DFT results

Ba2CaIrO6 (Fm-3m), lanthanum substituting for barium, site fraction 1/6 / vdW-DF2 (remark: doubtful: it includes the strain energy of another functional's geometry) / substitution energy: -1.45 eV
InGaSb2 (11-20) (P3m1), 4.5 Å thick layer / PBE / ionization energy: 5.01 eV
magnesium difluoride (Pa-3) / PBEsol / theoretical band-gap energy: 6.85 eV; vs measured: MgF2 (P42/mnm): optical gap 11.8 eV (single crystal)
rutile hafnium(IV) oxide (100), 9.7 Å thick layer / HSE06@PBE / theoretical direct gap Eg,dir: 6.070 eV; vs measured: bulk HfO2 (phase not stated): smallest direct gap 5.9 eV
LiCuH2 (I-42d) / PBE / unit-cell parameter a: 4.271 Å / unit cell dimension c: 7.551 Å / crystallographic density Dx: 3.496 g cm⁻³ / mean nearest-neighbour distance: 1.733 Å / smallest interatomic separation: 1.678 Å
Ge3Si3N8 (Pm), aluminum substituting for silicon (site 1 of 3), site fraction 1/6 / PET-OMat-S (machine-learned potential) / substitution energy: 0.74 eV
Ruddlesden-Popper barium orthoplumbate (001), 6.7 Å thick layer / revPBE+D3(BJ) / electron affinity: 2.09 eV
copper diphosphide (P2_1/c) / MACE-MPA-0 (machine-learned potential) / cell volume per atom: 16.2 Å^3/atom; vs measured: volume 16.14 Å³/atom (diffraction)